crystal  system  method  remark  highest Γ-point phonon frequency [1/cm]  measured
epsilon-In2S3  +1% biaxial strain parallel to (10-10), zero out-of-plane strain  HSE06 hybrid DFT  without LO-TO splitting  331  unstrained In2S3 (beta, I41/amd): highest zone-centre phonon = 368 cm⁻¹ (300 K, Raman)